As measured, MgB2O(OH)6 (pinnoite, P42) has a refractive index of 1.6. As measured, MgB2O(OH)6 (pinnoite, P42) has a size of the birefringence of 0.01 (single crystal, at 589 nm). We ran r²SCAN shifted to the HSE06 gap on MgB2O(OH)6 (P42/n) and found that its refractive index extrapolated to infinite wavelength is 1.55, its clamped-ion dielectric permittivity ε(∞) is 2.41, its real part of the complex refractive index at 589 nm is 1.56, its long-wavelength refractive-index anisotropy is 0.004, its birefringence Δn at 589 nm is 0.004 and its V_d is 98.

We ran r2SCAN on NbPd2Zn (P4/mmm) and found that its Re(ε) at 633 nm is -5.9 and its imaginary part of the dielectric function at 633 nm is 21.

When Tl2PuBr6 (P-31m, No. 162) is calculated with r²SCAN+rVV10 shifted to the HSE06 gap, the refractive index extrapolated to infinite wavelength is 2.02, the clamped-ion dielectric permittivity ε(∞) is 4.10, the real part of the complex refractive index at 589 nm is 2.26, the long-wavelength refractive-index anisotropy is 0.088, the birefringence Δn at 589 nm is 0.408 and the direct absorption onset at α = 1 μm⁻¹ is 1.86 eV.

We ran r2SCAN on Y4Ni3RuSi4 (P-4m2, No. 115) and found that its ρλ figure of merit along the worst transport axis is 41.5 ×10⁻¹⁶ Ω m² and its current spin polarisation P is 30 %.

When ZrNiAl-type ErAgSn is calculated with r2SCAN, the Im ε_inter at ħω = 3 eV is 19 and the Im ε_inter at ħω = 5 eV is 7.2.

When Au3Al (C2/m, No. 12) is calculated with r2SCAN, the stiffness matrix element C11 is 156 GPa, the stiffness matrix element C12 is 111 GPa, the stiffness matrix element C13 is 121 GPa, the stiffness matrix element C22 is 150 GPa, the stiffness matrix element C23 is 143 GPa and the stiffness matrix element C33 is 157 GPa.

When CuMnPu2O8 (Cmmm) is calculated with r²SCAN+U, the magnitude of the Mn quadrupole coupling constant is 28.8 MHz and the frequency of the uppermost Mn NQR line is 8.32 MHz.

We ran r2SCAN on Mg5Au3Sn (P6_3/mcm, No. 193) and found that its density of states at the Fermi level is 0.27 per eV per atom.

Experiment gives Ba2Bi3 (Immm) a band gap of 0 eV (a metal, no gap). When Ba2Bi3 (P4/mbm, No. 127) is calculated with r²SCAN+rVV10, the theoretical band gap including spin-orbit coupling is 0.00 eV.

When LaAl2Ge2 (I4/mmm, No. 139) is calculated with r2SCAN, the heat of formation is -0.45 eV/atom.

When Sc2Ti4Zn3N3 (C2/c, No. 15) is calculated with r2SCAN, the heat of formation is -1.22 eV/atom.

When Na2Mn3Cl8 (C2/m) is calculated with r²SCAN+U, the effective mass of electrons is 5.60 m0.

We ran r²SCAN+rVV10 on Ta2VTe2Se4 (P3m1, No. 156) and found that its net magnetization is 0.29 μB/atom.

When Ba3Cu2Al7 (R-3m, No. 166) is calculated with r2SCAN, the theoretical E_gap is 0.00 eV.

When TaW5 (C2/m) is calculated with r2SCAN, the Ta 5d projected DOS at the Fermi level (states/eV per Ta atom) is 0.28 and the W 5d projected DOS at the Fermi level (states/eV per W atom) is 0.27.

We ran r²SCAN+rVV10 on C2H6AlCl3Te (Pbcm, No. 57) and found that its splitting of the top two valence bands is 0.00 eV.